We ran LDA on Mg2AgAlTe4 (I-42m) (remark: doubtful: it includes the strain energy of another functional's geometry) and found that its E$_{f}$ is -0.55 eV/atom.

When Rh$_{8}$Mo (I4/mmm) (-3% biaxial strain in the (001) plane) is calculated with GFN1-xTB (tight binding), the E(ε) − E(0) is 23.78 meV atom⁻¹ and the ⟨σ$_{∥}$⟩ (tension positive) is -9.009 GPa.

When C$_{20}$H$_{16}$Br$_{2}$ (P-1) (-0.8% biaxial strain in the (001) plane) is calculated with HSE06+D3, the volume per atom is 10.5 Å³ per atom. As measured, unstrained C20H16Br2 (P-1) has a volume of 10.60 Å³/atom (133 K, diffraction).

We ran r²SCAN+D3(BJ) on Pt$_{2}$S$_{3}$Te (C2/m) and found that its E$_{f}$ is -0.45 eV/atom.